Calculated properties

orthorhombic BaZrO3 (Imma) was studied in DD-RSH-CAM with spin-orbit coupling, where its calculated excess of the smallest direct bandgap over the fundamental bandgap at the DD-RSH-CAM level equals 0.00 eV.

A hydrogen interstitial defect in chalcopyrite BeSiAs2 was studied in the study of a defect (r2SCAN+rVV10, against HSE06's band edges), where its defect formation energy for a midgap Fermi level, minimized over the allowed atomic chemical potentials equals 2.18 eV.

Y2Ni3Ga (R-3m) was studied in r2SCAN, where its bulk modulus K equals 116 GPa.

Within r2SCAN, trigonal Mg4Hg2O3 (P-3m1) is found to have a net spin moment of 0.00 μB per atom.

Within HSE06, Hg5In2Te8 (I-4m2) is found to have a calculated direct band gap of 0.83 eV. When Hg5In2Te8 (F-43m) is measured, the band gap is 0.7 eV (298 K).

trigonal RbLa15Ge6Te12 (P-31m) was studied in r2SCAN, where its crystallographic density D_x equals 5.34 g/cc, its formation energy with respect to competing phases equals 115 meV per atom, its cohesive energy per atom equals 4.74 eV per atom and its N(E_F) equals 0.41 per eV per atom.

cubic FrPaO3 (Pm-3m) was studied in r2SCAN, where its crystallographic density D_x equals 9.41 g/cc and its formation energy with respect to competing phases equals -122 meV per atom.

type-I clathrate Ge was studied in r2SCAN, where its atomic volume equals 25.8 Å³/atom. In the lab, Ge (Fd-3m) shows a volume of 22.63 Å³/atom (298 K, diffraction).

Within r2SCAN, karrooite (MgTi2O5) (Cmcm) is found to have an area-averaged γ of the equilibrium crystal shape (ECS) of 0.89 J m-2, a fraction of the Wulff shape covered by the predominant {hkl} family of 51 %, a degree of flatness of the equilibrium particle shape of 1, an elongation of the Wulff polyhedron of 1.14, an equilibrium morphology sphericity of 0.86 and an E_form (5 nm NP) of -3.186 eV per atom.

Within r2SCAN+rVV10, orthorhombic RuTeS (Pmn21) is found to have a net spin moment of 0.00 μB per atom.

Within r2SCAN+rVV10, the (011) surface of LiTl2In3F12 (P21/c) is found to have an E_surf of 0.49 J m-2.

Sr4Ag3As3I2 (R3m) was studied in PBEsol, where its shear modulus equals 15 GPa and its Young's modulus E equals 38 GPa.